Computed values

rhombohedral ScGaO3 in #148; evGW0@PBEsol; calculated energy gap 6.7 eV
YGdAl4 in F-43m; HSE06 hybrid DFT; calculated energy gap 0.0 eV
trigonal Zn5S4Te in #156; HSE06 hybrid DFT; calculated energy gap 1.1 eV
orthorhombic RbNbS3 in #36; r²SCAN0; calculated energy gap 1.5 eV
rhombohedral Ge3TeSe8 in #166, at the lattice parameters of Sn3TeSe8; HSE12; calculated energy gap 0.0 eV
BaCo2SbAs in I4mm; HSE06 hybrid DFT; calculated energy gap 0.0 eV
tetragonal TaNbCo2Si2 in #115, biaxially strained by +1.5% in the (001) plane, cell otherwise fixed; HSE06 hybrid DFT (remark: doubtful: the step to a band edge, which was taken from another method's bands, may not hold here); calculated energy gap 1.7 eV
cubic LiScNiSn in #216; mBEEF; calculated energy gap 0.5 eV
orthorhombic WSi3C4 in #38, ε_biax = -1.5% in the (001) plane; HSE06 hybrid DFT; calculated energy gap 0.0 eV
KAgZn3S4 in Cm; HSE06 hybrid DFT; calculated energy gap 2.2 eV
KMg4Sb3 in R-3m, +3% biaxial strain in the (0001) plane; evGW0@r²SCAN; calculated energy gap 1.4 eV
Nb2GaC MAX phase in P63/mmc, +1.2% biaxial strain in the (11-20) plane; DFT (PBEsol); calculated energy gap 0.0 eV
Be2Cd3Se2Te3 in Imm2, at 2 GPa; DFT-LDA; calculated energy gap 0.7 eV
trigonal Ni2In3 in #164; M06-SX; calculated energy gap 0.0 eV
Y4GePTe2 in P2/m; DFT (PBEsol); calculated energy gap 0.0 eV
tetragonal AgMg2AlTe4 in #121, at 1.5 GPa; HSE06 hybrid DFT; calculated energy gap 2.8 eV
monoclinic CsRbAuF6 in #8, ε_biax = +2% in the (010) plane; HSE06 hybrid DFT; calculated energy gap 0.0 eV
trigonal In2Te in #164; BEEF-vdW; calculated energy gap 0.0 eV
tetragonal Nb4N5 in #87, biaxially strained by +1.6% in the (001) plane, cell otherwise fixed; HSE06 hybrid DFT; calculated energy gap 0.0 eV
LaScO3 in P63/mmc; r²SCANh; calculated energy gap 4.6 eV [experiment: LaScO3 (Pnma): band gap 6.0 eV (onset of optical conductivity)]
triclinic In2GaAuO6 in #2, at the lattice parameters of ScIn2AuO6; r²SCAN0+SOC; calculated energy gap 3.8 eV
BeZn3Se2Te2 in Pmm2; PBEsol+D3; calculated energy gap 1.3 eV
La2Br4ICl in Amm2, at 4 GPa; DD-RSH-CAM+SOC; calculated energy gap 3.7 eV
trigonal Ba3SrTa2O9 in #164, ε_biax = -1% in the (0001) plane; r2SCAN meta-GGA; calculated energy gap 4.0 eV
monoclinic Sr2SeS2 in #12; r2SCAN meta-GGA; calculated energy gap 1.5 eV
monoclinic Rb4RuO4 in #12; SCAN0; calculated energy gap 3.0 eV
monoclinic In5P2As3 in #8, at 6 GPa; r²SCAN+D3(BJ)-ATM; calculated energy gap 0.9 eV [experiment: In5P2As3 (alloy, F-43m): band gap 0.79 eV (film, 77 K, photoluminescence)]
triclinic RbGaGeBrCl5 in #1; HSE12s; calculated energy gap 3.9 eV
rhombohedral Ga7NAs6 in #160, at the lattice parameters of In7NAs6; HSE06 hybrid DFT; calculated energy gap 0.0 eV
ZnAsS in Pmn21; r²SCAN+rVV10; calculated energy gap 0.0 eV
rhombohedral La2ScInO6 in #148; CAM-B3LYP; calculated energy gap 9.2 eV
monoclinic MgLa2 in #15; HSE06 hybrid DFT; calculated energy gap 0.0 eV